First-principles data

Li<sub>6</sub>SrCa<sub>3</sub>P<sub>2</sub>N<sub>8</sub> in P2<sub>1</sub>/c by HSEsol -> computed direct gap E<sub>g</sub>^dir 2.86 eV, computed band-gap energy (incl. SOC) 2.69 eV, crystallographic density D<sub>x</sub> 2.95 g/cm3, E<sub>hull</sub> (compound itself excluded from the hull) 15 meV atom⁻¹
Sn<sub>3</sub>GeO<sub>8</sub> (100) surface in P2/m by r²SCAN -> E<sub>surf</sub> 1.4 J/m2
Hf<sub>3</sub>Si<sub>4</sub>AsTe in Pmmn by r²SCAN -> relative area of the most exposed facet family in the Wulff construction 90 %
(As<sub>4</sub>SeS<sub>2</sub>)(As<sub>4</sub>S<sub>3</sub>)<sub>2</sub> in Cm by r²SCAN+rVV10 -> enthalpy of formation -0.1 eV atom⁻¹
Ni<sub>3</sub>VW<sub>2</sub>O<sub>12</sub> in P2/c by r²SCAN -> crystallographic density D<sub>x</sub> 7.18 g/cm3, E<sub>hull</sub> (compound itself excluded from the hull) 37 meV atom⁻¹, cohesion energy 5.74 eV atom⁻¹, N(E<sub>F</sub>) 0.25 per eV per atom
KFeO<sub>2</sub> in C2/c by r²SCAN+U -> bulk modulus K 25 GPa
KSb(PO4)2 in R-3 by r²SCAN -> enthalpy of formation -2.2 eV atom⁻¹
Ca3CdO4 in I4/mmm by HSE06 -> computed band-gap energy (incl. SOC) 3.25 eV, E<sub>hull</sub> (compound itself excluded from the hull) 0 meV atom⁻¹
Y<sub>2</sub>Mg<sub>2</sub>NiCuBi<sub>4</sub> in R3m by HSE06+D3 -> crystallographic density D<sub>x</sub> 8.36 g/cm3, E<sub>hull</sub> (compound itself excluded from the hull) 16 meV atom⁻¹
cubic antiperovskite Ca<sub>3</sub>SnO (100) surface by r²SCAN -> E<sub>surf</sub> 1.1 J/m2
NaO<sub>3</sub> in Pcca by HSE06 -> computed direct gap E<sub>g</sub>^dir 3.37 eV
CuScHf<sub>2</sub>N<sub>4</sub> (0001) surface in P6<sub>3</sub>/mmc by r²SCAN (remark: may be polar) -> E<sub>surf</sub> 2.3 J/m2
Hf<sub>4</sub>Ti<sub>3</sub>In<sub>2</sub>PbB<sub>6</sub>N<sub>2</sub> in P3m1 by r²SCAN -> enthalpy of formation -1.0 eV atom⁻¹
Bi3O4I in P4/mmm, Sr on Bi's site by the study of a defect (r²SCAN+rVV10, against HSE06's band edges) -> formation energy of the defect with the Fermi level at mid-gap, under growth conditions that favour it 0.93 eV
YHf<sub>2</sub>WRe<sub>5</sub> in C222<sub>1</sub> by r²SCAN -> crystallographic density D<sub>x</sub> 16.18 g/cm3, E<sub>hull</sub> (compound itself excluded from the hull) 22 meV atom⁻¹, cohesion energy 7.26 eV atom⁻¹, N(E<sub>F</sub>) 0.70 per eV per atom
GaB3As4 in I-42m by r²SCAN+rVV10 -> crystallographic density D<sub>x</sub> 5.35 g/cm3, E<sub>hull</sub> (compound itself excluded from the hull) 135 meV atom⁻¹, cohesion energy 4.34 eV atom⁻¹
Tl<sub>3</sub>InZr<sub>2</sub>O<sub>10</sub> in Pmc2<sub>1</sub> by r²SCAN -> magnetic moment per atom 0.0 Bohr magnetons per atom
LiSr<sub>4</sub>AgAs<sub>2</sub>Te<sub>2</sub> (103) surface in Pmmn by r²SCAN+rVV10 -> E<sub>surf</sub> 0.8 J/m2
Na<sub>6</sub>Ag<sub>4</sub>Mg<sub>5</sub>Si<sub>5</sub>O<sub>20</sub> in Pc by r²SCAN+rVV10 -> cell volume per atom 13 A^3/atom
InAlSi<sub>2</sub>Se<sub>4</sub>S<sub>2</sub> in C2 by HSE06 with spin-orbit coupling -> computed band gap E<sub>g</sub> 2.0 eV
HgCd<sub>2</sub>BeO<sub>4</sub> in Pmn2<sub>1</sub> by r²SCAN -> crystallographic density D<sub>x</sub> 7.71 g/cm3, E<sub>hull</sub> (compound itself excluded from the hull) 134 meV atom⁻¹, cohesion energy 3.57 eV atom⁻¹
Zn<sub>4</sub>Be<sub>3</sub>H<sub>4</sub>Te<sub>5</sub> in C2 by G0W0 from r²SCAN (with r²SCAN's spin-orbit coupling added) -> computed smallest direct gap from G0W0 with spin-orbit coupling 3.34 eV, smallest vertical gap minus band gap by single-shot GW including spin-orbit effects 0.01 eV
TlAgMgCdSe4 in Pc, (110) surface by r²SCAN -> E<sub>surf</sub> 0.3 J/m2
Cs<sub>5</sub>Y<sub>4</sub>O<sub>8</sub> in R-3m by r²SCAN+rVV10 (remark: the magnetic order is undecided) -> magnetic moment per atom 0.0 Bohr magnetons per atom
CaIn<sub>2</sub>Se<sub>4</sub> (131) surface in Fddd by r²SCAN+rVV10 -> E<sub>surf</sub> 0.5 J/m2
CsAg<sub>2</sub>I<sub>3</sub> in Pnma by PBE0 -> cell volume per atom 43 A^3/atom [expt.: volume = 39.52 Å³/atom (diffraction)]
PdTiF<sub>8</sub> in C2 by r²SCAN+rVV10 -> computed band gap E<sub>g</sub> 1.8 eV
ScZr2C2N in Immm, (150) surface by r²SCAN -> WF 3.4 eV
ZnBe<sub>2</sub>N<sub>2</sub> in P-3m1 by r²SCAN -> bulk modulus K 212 GPa
ZrAs<sub>2</sub> in I4/mcm by r²SCAN -> modulus of elasticity in shear 73 GPa, Young modulus 181 GPa
CsTi<sub>2</sub>As<sub>2</sub>O in I4/mcm by r²SCAN (remark: the magnetic order is undecided) -> maximum local magnetic moment 0.10 Bohr magnetons, saturation magnetic polarisation J<sub>s</sub> 0.03 T, abs(P(E<sub>F</sub>)) 32 %, min(E<sub>non</sub>-FM) − E<sub>FM</sub> 1 meV per magnetic atom
Ca<sub>36</sub>RhN<sub>11</sub>Te<sub>18</sub> in P321 by HSEsol -> computed band gap E<sub>g</sub> 2.2 eV